Crystal  Space group  Case  Method  Remark  Result  measured
Fe2CoNiB4  Pm  -1% biaxial strain in the (100) plane  MACE-MPA-0 (machine-learned potential)  -  strain energy 2.147 meV per atom; average in-plane normal stress (+ tensile, − compressive) -4.497 GPa  -
tausonite (SrTiO3)  -  +2.4% biaxial strain in the (001) plane  PBE  without LO-TO splitting  top zone-centre optical mode 507 cm^-1  unstrained SrTiO3 (cubic perovskite, Pm-3m): highest zone-centre phonon 546 cm⁻¹ (earlier experimental reports)
Sr2ZrTiO6  I4/m  at 3 GPa  PW91  -  calculated lowest direct bandgap 2.825 eV  -
WCrB8  C2/m  -4.5% biaxial strain in the (100) plane  r2SCAN  -  density of electronic states g(E) within roughly 0.2 eV on either side of the Fermi level 0.087 states/eV per atom  -